Computed values

cubic Ag1 Al1 (001) surface [Fd-3m, no. 227], 6.0 Å film
functional: MS-PBEl
remark: doubtful: it includes the strain energy of another functional's geometry
surface energy γ: 1.07 J/m^2

yuanjiangite (AuSn), Si atom occupying an Au lattice site, 1 in 16
functional: PET-OMat-S (machine-learned potential)
energy of substitution: 1.18 eV

rhombohedral O5 Sc2 Zn2 [R3m, no. 160], neutral Zn-on-Sc antisite defect (5-fold site), 36-atom cell, from the pure elements
functional: r2SCAN
E_form: 6.31 eV

tetragonal Ni2 V3 [I4/mmm, no. 139]
functional: rMS-RPBEl
remark: doubtful: it includes the strain energy of another functional's geometry
formation energy: -0.18 eV atom⁻¹

Sn2PtS6 [R-3]
functional: GW (G0W0@PBE)
calculated Eg (direct): 2.693 eV

tetragonal Al5 Co1 Cu1 Ni3 [P4mm, no. 99], Au atom occupying a Ni lattice site (site 1 of 3), 1 in 12
functional: r2SCAN
remark: doubtful: it includes the strain energy of another functional's geometry
energy of substitution: 1.04 eV

tetragonal Hf3 Si2 [P4/mbm, no. 127]
functional: r2SCAN
lattice parameter a: 6.991 Å
unit-cell parameter c: 3.660 Å
expt.: a = 6.988, c = 3.675 Å (X-ray diffraction)

monoclinic Ag1 Cu1 Ga2 Se2 Te2 [C2, no. 5]
functional: SevenNet-0 (machine-learned potential)
mean atomic volume: 27.0 Å³/atom

Ti5WRu6 [Immm], (001) surface, 6.5 Å film
functional: PBEsol
remark: doubtful
density of states N(E) averaged over approximately EF ± 0.2 eV: 0.788 states/eV per atom

L12 CrPt3 [Pm-3m], (311) surface, 4.7 Å film
functional: HISS
remark: doubtful: the result may have an error that comes from the set-up or the analysis
maximum spin magnetic moment on a single atom: 3.452 μ_B

tetragonal Co1 Ni5 S8 [I-4m2, no. 119], neutral Ni vacancy defect (4-fold site), 28-atom cell, from the pure elements
functional: vdW-DF2
remark: doubtful: it includes the strain energy of another functional's geometry
E_form: 1.26 eV

orthorhombic Co3 Si4 Zr2 (110) surface [Cmce, no. 64], 7.2 Å film
functional: HSE06
density of states N(E) averaged over approximately EF ± 0.2 eV: 0.397 states/eV per atom

tetragonal Ga5 Y1 Zn1 [P4/mmm, no. 123], neutral Zn vacancy defect, 28-atom cell
functional: PBEsol
density of states N(E) averaged over approximately EF ± 0.4 eV: 0.350 states/eV per atom

monoclinic Co2 Ge3 Ni2 Si5 [Cm, no. 8], Fe atom occupying a Co lattice site (next to 4 Ge and 4 Si), 16.7% Fe
functional: optB88-vdW
density of states N(E) averaged over approximately EF ± 0.4 eV: 0.282 states/eV per atom

RbCl2F [Cm], (010) surface, 11.5 Å film
functional: LDA
valence band maximum below the vacuum level: 6.24 eV

trigonal Cd1 Mg1 Se3 Zn1 (11-20) surface [P3m1, no. 156], 10.4 Å film
functional: TASK
valence band maximum below the vacuum level: 6.10 eV

orthorhombic Ca3 Ge4 Pt2 Rh2 [Immm, no. 71], neutral Ca vacancy defect (12-fold site), 33-atom cell
functional: PBEsol
density of states N(E) averaged over approximately EF ± 0.4 eV: 0.407 states/eV per atom

monoclinic Ga2 Sr2 Zn1 [C2/m, no. 12]
functional: MACE-MPA-0 (machine-learned potential)
mean atomic volume: 26.9 Å³/atom

Ga3AlAs4 [P-4m2], Si substituting for Ga (site 1 of 2), 16.7% Si
functional: HSE06
remark: doubtful: differences from other cells or methods may come from unequal k-meshes, smearings or other settings
calculated max. energy gap near EF: 1.262 eV
expt.: Ga0.75Al0.25As (alloy, F-43m): band gap = 1.81 eV (film, 300 K, direct, reflectivity)

orthorhombic Al2 Ni1 Sr1 [Cmcm, no. 63], Sn atom occupying an Al lattice site, 1 in 16
functional: MACE-MPA-0 (machine-learned potential)
energy of substitution: -0.06 eV

MnP-type vanadium monosulfide (110) surface, 8.3 Å film
functional: PBEsol
remark: doubtful: the cells may differ in a second way, such as a distortion that only some of them made, so their differences needn't come from the stated change
surface energy γ: 1.65 J/m^2

Ti2Ni2GeSi [Pmc21], (010) surface, 7.0 Å film
functional: HSE06
remark: doubtful: it includes the strain energy of another functional's geometry
surface energy γ: 2.57 J/m^2

Zr2MoAu [P4/mmm]
functional: r2SCAN+SOC
calculated band gap Eg: 0.00 eV

orthorhombic gadolinium nickelate
functional: r2SCAN
density of states N(E) averaged over approximately EF ± 0.4 eV: 0.126 states/eV per atom
spin polarisation near the Fermi level: 98.19 %
maximum spin magnetic moment on a single atom: 6.922 μ_B